{"compound": "orthorhombic Ag3Cu3Sn2", "space_group": "Pmm2, orthorhombic", "system": "-2% biaxial strain in the (001) plane", "method": "PBEsol", "distance from silver to the furthest atom in its first coordination sphere [Å]": 3.101, "ε_⊥ (normal to the (001) plane) [%]": 3.211}
{"compound": "tetragonal Pb4SnSe5", "space_group": "I4/mmm, tetragonal", "method": "PBE", "enthalpy of formation [eV atom⁻¹]": -0.6}
{"compound": "orthorhombic GeHfO3", "space_group": "Amm2, orthorhombic", "system": "at 9 GPa", "method": "PBE", "cell length a [Å]": 3.955, "unit cell dimension b [Å]": 5.752, "c-axis length [Å]": 5.889, "calculated density [g/cc]": 7.415, "⟨d_NN⟩ [Å]": 1.954, "minimum distance from O to its nearest neighbors [Å]": 1.913}
{"compound": "orthorhombic GdCo5As2P", "space_group": "Cmcm, orthorhombic", "method": "PBE+U", "magnetization M [μB/atom]": 0.6}
{"compound": "TaNbWC3", "space_group": "P3m1", "system": "-0.5% biaxial strain in the (0001) plane", "method": "r²SCAN", "cell length a [Å]": 3.121, "c-axis length [Å]": 7.724, "calculated density [g/cc]": 12.58, "⟨d_NN⟩ [Å]": 2.201, "minimum distance from Ta to its nearest neighbors [Å]": 2.208, "distance from tantalum to the furthest atom in its first coordination sphere [Å]": 2.229}
{"compound": "zinc-blende GaAs", "space_group": "F-43m", "method": "GW (G₀W₀@PBE)", "theoretical direct gap E_g,dir [eV]": 0.965, "observed": "band gap = 1.4 eV (zincblende)"}
{"compound": "cubic InGaO3", "space_group": "Pm-3m, cubic", "method": "r²SCAN", "volume [Å³/atom]": 11, "observed": "InGaO3 (P63/mmc): volume = 11.42 Å³/atom (diffraction)"}
{"compound": "hexagonal ordered Sc0.75Al0.25N", "space_group": "P-6m2, hexagonal", "method": "HSEsol", "theoretical E_gap [eV]": 2.1}
{"compound": "trigonal ordered In0.25Ga0.75Se0.75S0.25", "space_group": "P3m1, trigonal", "method": "PBE+D3(BJ)", "theoretical direct gap E_g,dir [eV]": 0.790}
{"compound": "WPdGe", "space_group": "P-62m", "method": "PBE", "electronic density of states near the Fermi level (within about 0.2 eV) [states/eV per atom]": 0.700}
{"compound": "RuSi2", "space_group": "Fm-3m", "method": "PW91", "remark": "without LO-TO splitting", "maximum zone-center phonon frequency (no LO-TO splitting) [cm^-1]": 243}
{"compound": "monoclinic Na3Fe3GeO8", "space_group": "P2/m, monoclinic", "method": "SevenNet-l3i5 (machine-learned potential)", "remark": "without LO-TO splitting", "maximum zone-center phonon frequency (no LO-TO splitting) [cm^-1]": 563}
{"compound": "CrNbS2O10", "space_group": "P4", "system": "+1% uniaxial strain along [100]", "method": "SevenNet-0 (machine-learned potential)", "remark": "doubtful: the cells may differ in a second way, such as a distortion that only some of them made, so their differences needn't come from the stated change", "volume [Å³/atom]": 12}
{"compound": "trigonal ordered In0.75Ga0.25Se0.5S0.5", "space_group": "P3m1, trigonal", "system": "-1% biaxial strain in the (0001) plane", "method": "r2SCAN+rVV10", "softest optical mode frequency at q = 0 (negative if unstable) [cm^-1]": 18.47}
{"compound": "InBi", "space_group": "P4/nmm", "system": "+0.5% biaxial strain in the (001) plane", "method": "PET-OMAD-S (machine-learned potential)", "strain energy per atom [meV/atom]": 0.216, "average of the two in-plane principal stresses (tension taken as positive) [GPa]": 0.247}
{"compound": "tetragonal ordered Sc0.5In0.5N", "space_group": "P4/mmm, tetragonal", "system": "+1% uniaxial strain along [001]", "method": "SevenNet-0 (machine-learned potential)", "remark": "without LO-TO splitting", "maximum zone-center phonon frequency (no LO-TO splitting) [cm^-1]": 429}
{"compound": "monoclinic ordered Ge0.5Si0.5O2", "space_group": "Pc, monoclinic", "method": "PBEsol", "minimum distance from O to its nearest neighbors [Å]": 1.619, "distance from oxygen to the furthest atom in its first coordination sphere [Å]": 1.756}
{"compound": "trigonal copper(I) gallium oxide", "space_group": "P3m1, trigonal", "system": "at 4 GPa", "method": "PBE", "change in cell volume [%]": -3.555}
{"compound": "trigonal molybdenum sulfoselenide", "space_group": "P-3m1, trigonal", "method": "PBE0@PBE", "theoretical E_gap [eV]": 1.7, "observed": "MoSeS (P3m1): band gap = 1.96 eV (film, 1 layer, 13 K, scanning tunnelling spectroscopy)"}
{"compound": "Rh2O3(II)-type gallium sesquioxide", "system": "+1.2% biaxial strain in the (001) plane", "method": "PBEsol", "volume [Å³/atom]": 10, "observed": "unstrained Ga2O3 (C2/m): volume = 10.44 Å³/atom (273 K, diffraction)"}
{"compound": "MoSe2", "system": "sheet, +1% uniaxial strain in its plane, at right angles to a shortest lattice vector", "method": "PET-OMAD-S (machine-learned potential)", "remark": "without LO-TO splitting", "maximum zone-center phonon frequency (no LO-TO splitting) [cm^-1]": 356}
{"compound": "rock-salt yttrium monoantimonide", "method": "SCAN", "electronic density of states near the Fermi level (within about 0.2 eV) [states/eV per atom]": 0.118}
{"compound": "CdHgZn2S4", "space_group": "Cm", "method": "MACE-MPA-0 (machine-learned potential)", "Voigt–Reuss–Hill shear modulus [GPa]": 21.14, "E_Hill [GPa]": 56.44, "Poisson's ratio (Voigt–Reuss–Hill average)": 0.335, "polycrystalline longitudinal elastic wave velocity v_l [km/s]": 4.087, "aggregate shear-wave velocity V_S [km/s]": 2.035, "Debye temperature from elastic wave velocities [K]": 238.2}
{"compound": "hexagonal Rb3MnZn2F9", "space_group": "P63/mmc, hexagonal", "method": "PBE+U", "enthalpy of formation [eV atom⁻¹]": -2.9}